PET-OMat-S (machine-learned potential) predicts that NiAsS in Immm, no. 71 has a lowest optical phonon at the zone centre (negative if imaginary) of -27.37 cm⁻¹. PBEsol predicts that Mg2Pd3O8 in P63mc, no. 186 (strained +3.38% in shear between [1-100] and [0001]) (remark: doubtful: the k-points may have missed a band edge, or a crossing of bands) has an electron effective mass of 1.46 m_e. PBE predicts that hcp Sc in P63/mmc has a volume of 24.6 Å³/atom. Measurements on Sc (P63/mmc) find a volume of 24.81 Å³/atom (diffraction). SevenNet-l3i5+D3(BJ) (machine-learned potential) gives Al3P2As in P3m1, no. 156 (uniaxially strained by -0.5% along [0001]) a volume of 20.9 Å³/atom.